Calculated properties

formula, space group, measured, theory, computed band gap [eV]
Hg4Zn3BeSe8, P222_1, -, G0W0 with spin-orbit coupling, 1.24
Ba2HgTe2, P4/nmm, -, HSE06, 1.43
Hf2Nb3AlSi2As, Pnma, -, r2SCAN, 0.00
LiMgScTeO6, P1, -, r2SCAN, 4.15
Mg6Ti9N16, R-3m, -, r2SCAN, 0.78
tetragonal scheelite BiVO4, -, -, r2SCAN+U, 2.45
half-Heusler YPtSb, -, band gap 0.16 eV (high-temperature resistivity), r2SCAN, 0.00
Cd4TeSe3, I-42m, -, HSE06, 1.42
LiYH4, P-42c, -, HSE06, 3.27
PtTi5O12, Pnc2, -, r2SCAN+U, 1.65
Gd3CuO6, P-1, -, HSE06, 2.25
Ac3SbAsN, Pnma, -, r2SCAN+rVV10, 0.52
K3VO4, P2_13, -, DD-RSH-CAM, 8.22
Ba5Pt2Ga2O5, I4/mmm, -, PBEsol, 0.00
Be3WN4, Pmn21, -, HSE06, 4.11
α-SnSe, Pnma, "band gap 0.99 eV (orthorhombic (GeS-type, Pnma), single crystal, 20 K, x-polarised optical absorption)", optB86b-vdW, 0.50